How well do first-principles methods describe InGaO3 (P63/mmc)?

Lattice constant a. Calculations give 3.369 Å with PBE. Measurements give 3.31 Å (database record of J. Inorg. Nucl. Chem. 30).

Lattice constant c. Calculations give 12.22 Å with PBE. Measurements give 12.039 Å (database record of J. Inorg. Nucl. Chem. 30).

Volume. Calculations give 11.96 Å³/atom with PBE+D3(BJ), 12.89 Å³/atom with vdW-DF2, 11.75 Å³/atom with PBEsol, 11.39 Å³/atom with LDA, 11.74 Å³/atom with WC, 12.01 Å³/atom with MACE-MPA-0 (machine-learned potential), 11.98 Å³/atom with SevenNet-0 (machine-learned potential), 11.62 Å³/atom with rSCAN, 12.01 Å³/atom with PET-OMat-S (machine-learned potential), 11.49 Å³/atom with PET-MAD-S 1.6 (machine-learned potential), 11.5 Å³/atom with r2SCAN, 11.99 Å³/atom with SevenNet-l3i5 (machine-learned potential) and 12.01 Å³/atom with PBE. Measurements give 11.42 Å³/atom (diffraction).